DFT results

compound; symmetry; case; functional; average volume per atom [Å^3/atom]; experiment
CaHgCl3; R3c; -; r2SCAN; 28.6; -
K4HfCO6; Imm2; -; CHGNet 0.3.0 (machine-learned potential); 18.3; -
2H-CuInO2; P63/mmc; +1.2% biaxial strain in the (0001) plane; PBE; 14.5; unstrained CuInO2 (R-3m): volume 13.60 Å³/atom (diffraction)
wurtzite CdO; -; -; LDA; 15.7; CdO (Fm-3m): volume 12.94 Å³/atom (diffraction)
spinel MnIn2O4; -; -; PBEsol; 13.1; -
Ni3Cu3Sn2; Pm; -3% uniaxial strain along [100]; MACE-MPA-0 (machine-learned potential); 13.5; -
TaNbO5; Pm; +1.5% uniaxial strain along [001]; PBE; 14.1; -
TiCr2Ge6; C222; -; PBE; 14.9; -
LuSr2VO6; P4/mmm; -; PBEsol; 13.1; -
LaTiPb; P63/mmc; -; PBE; 26.3; -
C14 HfFe2; P6_3/mmc; at 15 GPa; PBE; 13.0; -
PbCl2; P4_2/mnm; -; MACE-MPA-0 (machine-learned potential); 34.7; PbCl2 (Pnma): volume 25.91 Å³/atom (diffraction)